MoSe$_{4}$W (P$\bar{6}$m2), -1% biaxial strain parallel to (0001)
functional: PBE+D3(BJ)
directional harmonic mean hole mass ⟨1/m$_{h}$*⟩⁻¹: 0.953 mₑ
ΔE vs. the undeformed cell: 2.994 meV/atom
half-trace of the in-plane stress tensor (compression negative): -2.358 GPa

FLiNb$_{4}$O$_{5}$ (P4/mmm)
functional: SevenNet-l3i5 (machine-learned potential)
c$_{44}$: 13.60 GPa
ν$_{H}$: 0.362

O$_{6}$SnSr$_{2}$Ti (I4/m), -3% biaxial strain parallel to (100)
functional: PBEsol
remark: doubtful
electron effective mass: 0.74 mₑ

B2 AlIr
functional: PBE
avg. Fermi velocity v$_{F}$: 4.363 10⁵ m/s
isotropically averaged Drude plasma energy: 4.380 eV
orientation-averaged ρλ product: 22.86 10⁻¹⁶ Ω m²

In2SbBi (R3m), +0.8% biaxial strain in the (0001) plane
functional: PBEsol
calculated band gap: 0.00 eV

Ni3Cu4Al5 (Cmm2)
functional: PBEsol
DOS near E$_{F}$ (about ±0.4 eV): 0.456 states/eV per atom

alpha-lead(II) oxide
functional: rev-vdW-DF2
volume: 20.5 Å³/atom
measured: volume = 19.64 Å³/atom (diffraction)

CRe$_{2}$SiY (Cmcm)
functional: PBE
volume: 15.7 Å³/atom

In$_{4}$S$_{3}$Se (Pm)
functional: r2SCAN
remark: doubtful: it includes the strain energy of another functional's geometry
ΔE$_{f}$: -0.69 eV atom⁻¹

O$_{6}$PbRu$_{2}$Sr (Fm$\bar{3}$m)
functional: PET-OMat-S (machine-learned potential)
B$_{0}$: 157 GPa

LaPtIn (P-62m)
functional: PBEsol
volume: 23.2 Å³/atom

Hf2Ti5IrSi8 (Pm)
functional: PBEsol
lowest zone-centre optic mode frequency (negative when imaginary): 66.61 1/cm

VTaO4 (P-4m2), at 3 GPa
functional: PBEsol
net magnetization: 0.33 Bohr magnetons per atom

CGe$_{5}$Si$_{5}$Sn (Pm)
functional: r2SCAN
volume: 20.4 Å³/atom

PtS$_{4}$Sn (P2/m), +2% biaxial strain parallel to (100)
functional: PBE+D3(BJ)
longest Sn–X distance (X = first-shell neighbor): 2.602 Å
ε$_{⊥}$ (normal to the (100) plane): -3.100 %

rock-salt lithium fluoride, external pressure of 10 GPa
functional: PBE
volume: 7.6 Å³/atom
measured: LiF (Fm-3m) at ambient pressure: volume = 8.17 Å³/atom (diffraction)

Ge2Si3 (R3m), +3.6% shear strain between [11-20] and [0001]
functional: PBE
ΔE vs. the undeformed cell: 4.559 meV/atom
shear stress σ$_{s}$: 1.877 GPa

CaMnO$_{2}$S (P4/mmm), external pressure of 2 GPa
functional: revTPSS
DOS near E$_{F}$ (about ±0.4 eV): 0.240 states/eV per atom
highest spin magnetic moment among all atomic sites: 2.389 μB

AsBrW, 2D slab, under an in-plane biaxial strain of +0.5%
functional: BLYP
remark: doubtful
electron affinity χ: 4.77 eV

λ-manganese dioxide, -0.75% biaxial strain parallel to (001)
functional: PBEsol
volume: 10.7 Å³/atom
measured: unstrained MnO2 (P42/mnm): volume = 9.26 Å³/atom (diffraction)

B$_{2}$CdLi (P$\bar{6}$m2), external pressure of 6 GPa
functional: PBE
volume: 11.7 Å³/atom

GeS$_{4}$Sb$_{2}$, 2D slab
functional: LDA
remark: doubtful
valence band maximum below the vacuum level: 5.31 eV

Ga3AlB2N6 (Cm), at 4 GPa
functional: HSE06@PBE
calculated lowest direct bandgap: 4.314 eV

WMo2N3 (Cmc21), -0.75% biaxial strain in the (001) plane
functional: r2SCAN
longest Mo–X distance (X = first-shell neighbor): 2.192 Å
ε$_{⊥}$ (normal to the (001) plane): 0.468 %